Calculated properties

## B1 NbC
DFT-HSE06 results
cell volume per atom: 11 A^3/atom
expt.: volume 11.16 Å³/atom (diffraction)

## SnNb2Hf (P21/m)
DFT-r2SCAN results
cell volume per atom: 20 A^3/atom

## MoTi5N6 (I4/mmm)
MACE-MPA-0 (machine-learned potential) results
cell volume per atom: 12 A^3/atom

## Ag3YCa5 (Amm2)
DFT-PBEsol results
cell volume per atom: 29 A^3/atom